First-principles data

compound; symmetry; case; functional; result; measured
La3Bi2Te; Immm; -; HSE06; formation energy from the elements -1.51 eV per atom; -
sulvanite-type copper vanadium telluride; -; -; r2SCAN; "longitudinal wave speed cL in a polycrystal 3.181 km s⁻¹; shear sound speed (polycrystalline) 1.853 km s⁻¹; elastic Debye temperature θD 207.3 K"; -
MgNb2Rh3; No. 123; -; rSCAN; D(E) averaged from about 0.2 eV below to about 0.2 eV above EF 0.870 states/eV per atom; -
FeSb2; Pnnm; -; OFR2; volume per atom 19.4 Å³ per atom; volume = 20.32 Å³/atom (diffraction)
SrAl2O4; C2; +1.5% biaxial strain in the (010) plane; r2SCAN; "cell parameter a 9.109 Å; lattice parameter b 5.000 Å; c 8.629 Å; mass per unit volume 3.482 g/cm3; average nearest-neighbor distance ⟨dNN⟩ 1.863 Å; shortest center-to-vertex distance in the Sr coordination polyhedron 2.520 Å"; -
CNb2Zn; No. 194; -; r2SCAN+rVV10; volume per atom 14.4 Å³ per atom; -
S2Se4Zr3; No. 164; (0001) plane strained biaxially by -2%; r2SCAN+D3(BJ); "strain energy per atom 9.562 meV atom⁻¹; direction-averaged in-plane stress σip (positive for tension) -3.221 GPa"; -
C54 TiSi2; Fddd; +2% biaxial strain in the (010) plane; r2SCAN; electrical resistivity at 300 K 12.9 uOhm cm; unstrained TiSi2 (Fddd): resistivity = 17 μΩ cm